Computed values

Al2 Ga1 P3 (P31m, No. 157) by DFT-r2SCAN => volume 20.5 Å³ per atom
Ag2 Pd5 Pt1 (P2/m, No. 10) by DFT-HSE06 => volume 15.5 Å³ per atom
LaYCuZn (P4mm) by N12 => volume 23.0 Å³ per atom
Mg1 N1 Y3 (Pm-3m, No. 221), +3% (001) biaxial strain by SCAN => volume 23.9 Å³ per atom
Al1 B5 N6 (P3m1, No. 156) by DFT-r2SCAN => volume 6.6 Å³ per atom
Mg1 S2 Te1 Zn2 (P3m1, No. 156) by DFT-r2SCAN => volume 23.5 Å³ per atom
F5 Hg1 K2 (P4/mmm, No. 123) by r2SCAN+SOC => volume 19.3 Å³ per atom
As1 In4 N1 P2 (R3m, No. 160), pressurized to 2 GPa by DFT-PBEsol => volume 22.8 Å³ per atom
Au1 Pd4 Sn1 (C2/m, No. 12), +0.75% uniaxial strain parallel to [001] by SOGGA => volume 15.5 Å³ per atom
Mo5 Ta1 (Cmmm, No. 65), pressurized to 5 GPa by EAM (force field) => volume 15.6 Å³ per atom
I1 Li1 Mn2 O6 (R3, No. 146) by DFT-HSE06 => volume 11.7 Å³ per atom
In1 Ir1 Zn1 Zr1 (F-43m, No. 216) by MACE-MPA-0 (machine-learned potential) => volume 17.6 Å³ per atom
K2 Pt1 (Fm-3m, No. 225) by MACE-MPA-0+D3(BJ) (machine-learned potential) => volume 35.8 Å³ per atom
wurtzite GaN, +1.2% uniaxial strain parallel to [1-100] by GFN1-xTB (tight binding) => volume 13.0 Å³ per atom [observed: unstrained GaN (P63mc): volume = 11.52 Å³/atom (diffraction)]
C54-TiSi₂, +2.4% uniaxial strain parallel to [100] by DFT-HSE06 => volume 14.1 Å³ per atom [observed: unstrained TiSi2 (Fddd): volume = 14.14 Å³/atom (diffraction)]
tetragonal ZrOS by PET-MAD-S 1.6 (machine-learned potential) => volume 13.8 Å³ per atom [observed: ZrOS (P213): volume = 15.40 Å³/atom (diffraction)]
C1 Hf2 N3 Zr2 (Pmmm, No. 47) by DFT-r2SCAN => volume 12.1 Å³ per atom
ordered PbS₀.₈Se₀.₂ (R3m, No. 160) by DFT-r2SCAN => volume 29.6 Å³ per atom
wurtzite CdS (P6₃mc, No. 186) by Stillinger-Weber (force field) => volume 24.8 Å³ per atom [observed: volume = 25.12 Å³/atom (diffraction)]
Ag1 Ba1 Sr1 (I4mm, No. 107) by HISS => volume 42.6 Å³ per atom
As4 In2 Mg1 Sn1 (I-42m, No. 121), pressurized to 2 GPa by DFT-r2SCAN => volume 27.1 Å³ per atom
Li2SOH2 (Pmn21) by DFT-PBEsol => volume 10.7 Å³ per atom
ordered Ge₀.₂₅Si₀.₇₅ (P3m1, No. 156) by GFN1-xTB (tight binding) => volume 22.6 Å³ per atom
Ca1 F1 H1 O1 (R3m, No. 160), +1.6% (0001) biaxial strain by DFT-r2SCAN => volume 14.0 Å³ per atom